First-principles data

Fe2InKO5 in C2/c, No. 15 by r²SCAN+U → mass density 4.78 g/cm^3
Li2Se in P4/nmm, No. 129 by HSEsol → heat of formation -1.3 eV/atom [measured: Li2Se (Fm-3m): formation enthalpy -425.8 kJ/mol (electrochemistry and calorimetry)]
BCCo2O6 in P-1, No. 2 by DFT (r2SCAN) → heat of formation -1.6 eV/atom
Cs3O3PS in P21/m, No. 11, gap: HSE06, wavelength: 589, thickness: 500 by r²SCAN with independent particles and HSE06's gap, where absorption reaches 1 per μm → photon energy at α = 1 × 10⁴ cm⁻¹ 5.28 eV